| Compound | Symmetry | Method | Remark | Result | lab value |
|---|---|---|---|---|---|
| Sn2TeBr2 | R-3m | HSE06+D3 | - | average volume per atom 32 Å³ per atom | - |
| ZrP$_{2}$ | Pnma | r2SCAN+rVV10 | - | average volume per atom 17 Å³ per atom | volume 16.69 Å³/atom (diffraction) |
| GaB$_{2}$F$_{7}$ | Cm | r2SCAN+rVV10 | - | calculated density 2.74 g/cm3; E$_{hull}$ (compound itself excluded from the hull) 19 meV per atom; cohesive energy (E$_{coh}$) 4.97 eV atom⁻¹ | - |
| TlYTe$_{2}$ | R3m | HSE06 | - | calculated band gap E$_{g}$ 1.0 eV | - |
| Ag$_{2}$Te$_{3}$ | C2 | HSE06 | - | calculated lowest direct bandgap 1.18 eV | - |
| CaMgCd | P-6m2 | r2SCAN | - | calculated density 3.62 g/cm3; cohesive energy (E$_{coh}$) 1.84 eV atom⁻¹; D(E$_{F}$) 0.699 per eV per atom | - |
| LiRuSi | P4/nmm | r2SCAN | - | calculated density 4.43 g/cm3; cohesive energy (E$_{coh}$) 4.59 eV atom⁻¹; D(E$_{F}$) 0.38 per eV per atom | - |
| Li$_{2}$LaSiN$_{3}$ | C2/m | evGW0 from r2SCAN | - | evGW0 direct band gap 3.29 eV | - |
| K$_{2}$BaO$_{2}$ | P-3m1 | r2SCAN+rVV10 | - | static dielectric constant 20 | - |
| trigonal BiPO$_{4}$ | - | r2SCAN | - | formation energy -2.1 eV atom⁻¹ | BiPO4 (monoclinic, P21/c): formation enthalpy -1173 kJ/mol |
| Y$_{2}$CI | P6$_{3}$/mmc | r2SCAN+rVV10 | - | net magnetization 0.0 Bohr magnetons per atom | - |
| Sc$_{2}$ZrTe$_{3}$ | P6$_{3}$/mmc | r2SCAN | - | width of the spectral range with hyperbolic behavior 0.00 eV; CIELAB chroma C*$_{ab}$ 30; L* 62; a* (redness/greenness) 21; CIELAB b* 21; minimum plasma frequency over polarization directions 3.43 eV | - |
| AcAsO$_{4}$ | I4$_{1}$/a | r2SCAN, with polar phonons by Feynman's polaron | - | phonon-renormalised electron mass (Fröhlich polaron) 0.637 m0 | - |
| WBe$_{2}$ | Fd-3m | PBEsol | - | formation energy -0.3 eV atom⁻¹ | - |
| ZnSb$_{2}$O$_{4}$ | I222 | r2SCAN+rVV10 | - | electron effective mass 0.51 m0 | - |
| Al$_{3}$O$_{3}$N | R-3m | r2SCAN | - | calculated density 3.74 g/cm3; E$_{hull}$ (compound itself excluded from the hull) 57 meV per atom; cohesive energy (E$_{coh}$) 6.21 eV atom⁻¹ | Al3O3N (cubic, Fd-3m): density 3.78 g/cm³ (calculated from lattice parameter) |
| Ba$_{3}$Ti$_{2}$O$_{7}$ | Fmm2 | r2SCAN, of the electrons alone | - | optical refractive index 2.208; linear birefringence 0.045 | - |
| NaTlO | R3m | r2SCAN+rVV10 | without LO-TO splitting | highest Γ-point phonon frequency 364 cm⁻¹ | - |
| La$_{2}$GeI$_{2}$ | P-3m1 | a calculation of effective masses (r2SCAN on HSE06+D3's structure, without spin-orbit coupling) | - | smallest principal effective mass of holes 0.70 m0; largest principal effective mass of holes 9.98 m0; splitting between the top two valence bands at the VBM 0.35 eV; minimum energy separation to the next conduction band for states near the CBM 1.75 eV; smallest separation ΔE$_{min}$ to the next band for near-edge hole states 0.00 eV; energy separation between the CBM and the opposite-spin conduction band edge 0.00 eV | - |
| Mg$_{2}$Pd$_{5}$CdPb$_{2}$ | I4/m | r2SCAN | - | average volume per atom 18 Å³ per atom | - |
| BaCd$_{2}$ | Imma | PBEsol | - | twice the first moment of the Eliashberg function α²F(ω) 21 meV²; ω$_{log}$ 6.3 meV | - |
| KAuPo | Pmma | r2SCAN+rVV10 | - | average volume per atom 35 Å³ per atom | - |
| Li4SiO4 | P42/m | r2SCAN | without LO-TO splitting | highest Γ-point phonon frequency 952 cm⁻¹ | - |
| CdI2-type RhTe$_{2}$ | - | PBEsol | - | superconducting coherence length in the clean limit 206 nm; twice the first moment of the Eliashberg function α²F(ω) 124 meV²; relative spread of the superconducting gap Δ$_{k}$ across the Fermi surface 42 %; London penetration depth λ$_{L}$ in the clean limit 47 nm; ω$_{log}$ 9.8 meV | - |
| NaSnBiAs$_{2}$ | R3m | r2SCAN+rVV10 | - | average volume per atom 27 Å³ per atom | - |
| SnBrF | Pnma | r2SCAN+rVV10 | - | maximum zone-center phonon frequency without the nonanalytic correction 320 cm⁻¹; Raman shift of the most intense peak 156 cm⁻¹; scattering efficiency S of the strongest band at Raman shifts above 50 cm⁻¹ 1531.9 10⁻⁹ per cm and steradian; Raman efficiency summed over all non-longitudinal modes above 50 cm⁻¹ 2756.6 10⁻⁹ per cm and steradian; contribution of the strongest Raman mode to the total peak area above 50 cm⁻¹ (without longitudinal optical modes) 56 % | - |
| Ag$_{3}$NbSbO$_{2}$(PO$_{4}$)$_{3}$ | Cc | r2SCAN | - | formation energy -1.9 eV atom⁻¹ | - |
| CsBi$_{3}$O$_{4}$I$_{2}$ | Amm2 | HSE06 with spin-orbit coupling | - | single-axis share of the spin texture at the conduction band minimum in HSE06 51 %; HSE06 spin splitting at the conduction band minimum 205 meV; E$_{g}$ (HSE06+SOC) 1.99 eV; proportion of spin along one axis at the top of the valence band (HSE06 functional) 90 %; spin splitting at the top of the valence band with the HSE06 hybrid functional 9 meV; CBM Rashba splitting coefficient calculated with HSE06 1.56 eV Å | - |
| LuPdGe | P-62m | r2SCAN, for the best-conducting or the mean polarisation | - | lowest plasmon energy (best-conducting or mean polarization) 15.91 eV | - |
| KBiS2 | R-3m | HSE06 | - | calculated band gap E$_{g}$ 2.1 eV | band gap 1.55 eV (powder, diffuse reflectance) |
| RhZr$_{2}$N$_{2}$ | I4/mmm | PBEsol | - | calculated band gap E$_{g}$ 0.0 eV | - |
| Tm$_{3}$ScTe$_{6}$ | Fdd2 | r2SCAN | without LO-TO splitting | highest Γ-point phonon frequency 208 cm⁻¹ | - |